Compound  Space group  Case  Functional  Remark  Mean atomic volume [Å^3/atom]  expt.
hexagonal Sn<sub>2</sub>CoLa<sub>6</sub>  P-62m  +0.75% equibiaxial strain in (0001)  PBEsol  -  29.2  -
β-Be<sub>3</sub>N<sub>2</sub>  -  +1.5% equibiaxial strain in (0001)  optB88-vdW  -  7.0  unstrained Be3N2 (Ia-3): volume = 6.75 Å³/atom (diffraction)
BeSe  P63/mmc  -  PET-OMat-S+D3(BJ) (machine-learned potential)  -  14.2  -
tetragonal Y<sub>2</sub>MgSiN<sub>4</sub>  I-42m  -  PBEsol  -  14.2  -
monoclinic AlCuSTe  C2  -  HSE06  -  22.9  -
YCuO3  R-3c  +0.8% biaxial strain in the (0001) plane  r2SCAN  -  10.7  -
hexagonal AlPd<sub>3</sub>  P6<sub>3</sub>/mmc  -  MACE-MPA-0 (machine-learned potential)  -  15.0  -
L12 Pd<sub>3</sub>V  -  -1% equibiaxial strain in (001)  PBEsol  -  14.1  unstrained Pd3V (I4/mmm): volume = 14.34 Å³/atom (diffraction)
tetragonal InZn<sub>2</sub>Sb<sub>2</sub>  I4/mmm  -  r2SCAN+SOC  -  25.4  -
tetragonal HfSiO<sub>4</sub>  I4<sub>1</sub>/amd  [001] axis strained uniaxially by -1%  GAM  -  10.9  unstrained HfSiO4 (I41/amd): volume = 10.73 Å³/atom (diffraction)
C2HgN2Te2  C2/m  -  LDA  -  22.0  -
orthorhombic AlGa<sub>2</sub>In<sub>2</sub>Sb<sub>5</sub>  C222<sub>1</sub>  -  HSE06  -  31.3  -
orthorhombic C<sub>2</sub>Cl<sub>4</sub>N<sub>3</sub>Bi  Cmcm  -  r2SCAN+D3(BJ)  -  20.4  -
tetragonal Hf<sub>5</sub>As<sub>4</sub>  I4/m  -  r2SCAN  -  22.4  -
Mg3Al3Si2TaO14  P321  -  MACE-MPA-0 (machine-learned potential)  -  11.0  -
trigonal Cu<sub>7</sub>Ni<sub>5</sub>  P3m1  -1.2% equibiaxial strain in (0001)  PBEsol  -  10.7  -
trigonal W<sub>3</sub>NbS<sub>3</sub>Se<sub>5</sub>  P3m1  at 2 GPa  r2SCAN+D3(BJ)  -  19.1  -
orthorhombic MoSrO<sub>3</sub>  Imma  +0.8% equibiaxial strain in (001)  PBEsol  -  12.4  -
trigonal Zn<sub>3</sub>SiSe<sub>2</sub>F<sub>6</sub>  P-3m1  -  SevenNet-l3i5+D3(BJ) (machine-learned potential)  -  17.3  -
tetragonal Al<sub>3</sub>N<sub>2</sub>As  I-4m2  -  TM  -  13.6  -
tetragonal Al<sub>5</sub>NiPtRu<sub>3</sub>  P4mm  -  HSE06  -  13.1  -
tetragonal SmSF  P4/nmm  at 8 GPa  MACE-MPA-0 (machine-learned potential)  -  16.5  SmSF (P4/nmm) at ambient pressure: volume = 17.29 Å³/atom (diffraction)
triclinic C<sub>12</sub>H<sub>8</sub>N<sub>2</sub>Te<sub>4</sub>  P-1  +2% equibiaxial strain in (001)  rVV10  -  13.5  -
orthorhombic TaSn<sub>2</sub>MnO<sub>8</sub>  Cmm2  -  MACE-MPA-0 (machine-learned potential)  -  12.2  -
CdTe  P63/mmc  at 4 GPa  AM05  -  31.1  CdTe (F-43m) at ambient pressure: volume = 34.01 Å³/atom (diffraction)
cubic SnTi<sub>3</sub>  Pm-3m  -  HSE12s  -  17.8  -
tetragonal In<sub>2</sub>Fe<sub>6</sub>N  P4/mmm  -  r2SCAN  doubtful  12.9  -
tetragonal Al<sub>3</sub>ZnCo<sub>4</sub>  P4/mmm  -  PBEsol  -  11.2  -
tetragonal ReNb<sub>8</sub>  I4/mmm  -  r2SCAN+rVV10  -  17.4  -
Mg3VNi4  R-3m  -  PBEsol  -  13.1  -
tetragonal UCs<sub>2</sub>O<sub>4</sub>  I4/mmm  -  r2SCAN  -  20.7  -
triclinic Mg<sub>2</sub>As<sub>2</sub>O<sub>7</sub>  P-1  -  MACE-MPA-0 (machine-learned potential)  -  12.4  Mg2As2O7 (C2/m): volume = 11.77 Å³/atom (diffraction)